Simulation summary

MoSTe, 2D sheet, biaxial in-plane strain ε = -1.5% by DFT (PBEsol) (remark: without LO-TO splitting) → highest zone-center phonon frequency 425 cm-1
CoFe (space group Cmmm), -3% biaxial strain in the (001) plane by revPBE → volume 11.3 Å³/atom; vs experiment: unstrained CoFe (Pm-3m): volume = 11.66 Å³/atom (diffraction)
MoSnSe<sub>4</sub>, 2D sheet by revPBE → work function 5.11 eV
NbGaP (space group P-62m) by DFT (PBEsol) → formation energy -0.37 eV/atom
CoNiGe<sub>2</sub> (space group Pmc2<sub>1</sub>), +2% biaxial strain parallel to (100), zero out-of-plane strain by r2SCAN meta-GGA → density of states within about 0.2 eV of the Fermi level 0.324 states/eV per atom, energy relative to the unstrained cell 11.33 meV/atom, mean in-plane stress, positive in tension 6.537 GPa
AgSn<sub>2</sub> (space group I4/mmm) by DFT (PBEsol) → lattice constant a 3.223 Å, lattice constant c 13.24 Å, density 8.338 g/cm³, mean distance to the nearest neighbour 3.016 Å
NaLiTa2O6 (space group Pmm2) by SevenNet-0 (machine-learned potential) → volume 12.7 Å³/atom
ordered AlP<sub>0.875</sub>As<sub>0.125</sub> (space group R3m), +1.5% biaxial strain parallel to (0001), zero out-of-plane strain by DFT (PBE) → calculated smallest direct gap 2.115 eV
CdNi<sub>2</sub>Cl<sub>6</sub>, 2D sheet, constrained to the MnNi<sub>2</sub>Cl<sub>6</sub> lattice by DFT (PBEsol) → electron affinity 5.38 eV
ZrSiO<sub>4</sub> (space group Cmmm), constrained to the TiSiO<sub>4</sub> lattice by HSE03 → calculated band gap 2.59 eV; vs experiment: unstrained ZrSiO4 (body-centred tetragonal, I41/amd): band gap = 6.5 eV (approximate experimental value)
VCd2Ge (space group P4/mmm) by r2SCAN meta-GGA → density of states within about 0.2 eV of the Fermi level 0.560 states/eV per atom, mean Fermi velocity 4.941 10⁵ m/s, spin polarisation near the Fermi level 55.63 %, largest spin moment on one atom 2.458 μB
Ca<sub>2</sub>TiGeO<sub>6</sub> (space group P4/mmm) by DFT (PBEsol) → lattice constant a 3.810 Å, lattice constant c 7.529 Å, density 4.508 g/cm³, mean distance to the nearest neighbour 2.032 Å
FeTaP<sub>2</sub>I<sub>2</sub> (space group P-6m2), +0.8% isotropic strain within the (0001) plane by vdW-DF-cx → net magnetic moment 0.22 μB/atom
SnPbSeTe (space group Pmn2<sub>1</sub>) by PET-OMat-S (machine-learned potential) (remark: doubtful: it includes the strain energy of another functional's geometry) → formation energy -0.38 eV/atom
YSeH (space group P-6m2), +1.5% biaxial strain in the (0001) plane, other dimensions held by PBE0@PBE → calculated band gap 2.81 eV
NiAuCo<sub>2</sub>In<sub>2</sub> (space group P3m1) by rSCAN → density of states within about 0.2 eV of the Fermi level 0.621 states/eV per atom, spin polarisation near the Fermi level -36.54 %, largest spin moment on one atom 1.355 μB
LiNbO3 (space group Pna21) by DFT (PBE) (remark: doubtful: it includes the strain energy of another functional's geometry) → formation energy -2.52 eV/atom; vs experiment: LiNbO3 (hexagonal, R3c): formation enthalpy = -1365.2 kJ/mol (298 K)
ScNbO<sub>4</sub> (space group I-4m2) by SevenNet-l3i5 (machine-learned potential) → volume 13.7 Å³/atom
PtBiSb (space group R3), -0.5% isotropic strain within the (0001) plane by r2SCAN meta-GGA → strain normal to the (0001) plane 0.522 %
ordered Ta<sub>0.5</sub>Nb<sub>0.5</sub>Si (space group R-3m), at 4 GPa by SevenNet-0 (machine-learned potential) → volume 16.3 Å³/atom
SnAs<sub>2</sub>S<sub>2</sub>Te<sub>2</sub> (space group I-4m2) by DFT (PBEsol) → density of states within about 0.2 eV of the Fermi level 0.604 states/eV per atom
ordered Ta<sub>0.4</sub>Nb<sub>0.6</sub>N (space group C2/m) by r2SCAN meta-GGA → shortest distance from N to its first shell of neighbours 2.119 Å, longest distance from N to its first shell of neighbours 2.271 Å
Cs4Co3ZnF12 (space group C2) by r2SCAN meta-GGA → largest spin moment on one atom 2.760 μB
K2VCS (space group P-6m2) by DFT (PBE) → net magnetic moment 0.32 μB/atom